Na2Cu3Ge4O12 (P-1): calculated and measured properties

### Volume
| source | value | notes |
|---|---|---|
| r2SCAN meta-GGA | 12.24 Å³/atom | calculated |
| r2SCAN+U | 12.17 Å³/atom | calculated |
| experiment | 12.12 Å³/atom | 298 K, diffraction |